[PW91] CoBr2, 2D form: largest atomic spin magnetic moment = 2.409 μ_B
[hybrid DFT (HSE06)] Nd2CuO4 [I4/mmm]: largest atomic spin magnetic moment = 2.800 μ_B; vs measured: ordered moment = 1.3 μB (for Nd, roughly, at 0.4 K, by neutron scattering, on a single crystal)
[DFT (LDA)] CuZn5O6 [Cm]: largest atomic spin magnetic moment = 0.001 μ_B
[DFT (r2SCAN)] La2FeAlO6 [No. 123] (remark: doubtful): largest atomic spin magnetic moment = 2.345 μ_B